First-principles data

1. NiCo$_3$Si$_8$ (Pm$\bar{3}$m): r²SCAN theoretical band-gap energy 0.00 eV
2. pyroxene-type GaBiO$_3$, [001] axis strained uniaxially by +1.2%: DD-r2SCANH theoretical band-gap energy 3.84 eV
3. ZnCd$_2$MgSO$_3$ (Pm), +1.6% uniaxial deformation along [010], cell otherwise fixed: r2SCAN+rVV10 theoretical band-gap energy 0.95 eV
4. ZnCoZrSc (P4mm): optB86b-vdW theoretical band-gap energy 0.00 eV
5. YPd2Cd (P63/mmc), at 9 GPa: MN12-SX theoretical band-gap energy 0.00 eV
6. PtCuTiMg (I$\bar{4}$m2), lattice fixed to that of MgTiIrPt: OFR2 theoretical band-gap energy 0.00 eV
7. ordered Mg$_{0.25}$Hg$_{0.75}$Se$_{0.75}$Te$_{0.25}$ (Pmm2): rMS-RPBEl theoretical band-gap energy 0.00 eV
8. TiZr$_2$TaN$_4$ (Pmm2): r²SCAN theoretical band-gap energy 0.00 eV
9. ramsdellite TiO$_2$ (Pnma), +1.2% (100) biaxial strain: r2SCAN+D3(BJ) theoretical band-gap energy 2.91 eV [experiment: unstrained TiO2 (anatase, I41/amd): band gap 3.2 eV (bulk value)]
10. rhombohedral AlLaO$_3$ (R$\bar{3}$c): HSE theoretical band-gap energy 5.33 eV [experiment: band gap 5.6 eV (perovskite)]
11. Zn3S2Se (Cmc21): evGW0@r2SCAN theoretical band-gap energy 3.61 eV
12. Cd3ZnSTe3 (R3m): HSEsol theoretical band-gap energy 1.02 eV
13. Mo6GaGe (Pm-3): GGA-PBEsol theoretical band-gap energy 0.00 eV
14. TaMg$_4$PN$_6$ (Cm): optPBE-vdW theoretical band-gap energy 2.64 eV
15. Al$_3$B$_2$As$_5$ (Imm2): GW (G₀W₀@HSE06) theoretical band-gap energy 1.70 eV
16. Zn$_3$Pb$_2$Se$_3$Te$_2$ (R3m), lattice fixed to that of Cd$_2$Zn$_3$Se$_3$Te$_2$: DD-PBE0+SOC theoretical band-gap energy 0.81 eV
17. Co$_4$LuY$_3$ (Cm): HSE theoretical band-gap energy 0.00 eV
18. TiSnO$_3$ (P2$_1$/m), +1.2% (010) biaxial strain: rVV10 theoretical band-gap energy 2.31 eV [experiment: unstrained TiSnO3 (R-3): band gap 1.82 eV (powder, diffuse reflectance)]
19. wurtzite AlSb (P6$_3$mc), -1.5% (0001) biaxial strain: DD-PBE0 theoretical band-gap energy 1.41 eV [experiment: unstrained AlSb (F-43m): band gap 1.6 eV (300 K)]
20. Cu$_2$LuLaO$_2$Se$_2$ (P4mm), -2.4% uniaxial deformation along [100], cell otherwise fixed: HSE theoretical band-gap energy 2.18 eV
21. AgCs$_3$Te (P6$_3$/m), [0001] axis strained uniaxially by -1.5%: HSE theoretical band-gap energy 0.00 eV
22. Sr2HgO2Cl2 (C2/m): DFT-LDA theoretical band-gap energy 3.27 eV
23. LuBrI$_2$ (P2$_1$/m): r2SCAN0 theoretical band-gap energy 4.43 eV
24. α-PtO$_2$ (P6$_3$mc), +1% (0001) biaxial strain: evGW@r2SCAN theoretical band-gap energy 3.04 eV [experiment: PtO2 (P-3m1): band gap 1.3 eV (film, optical)]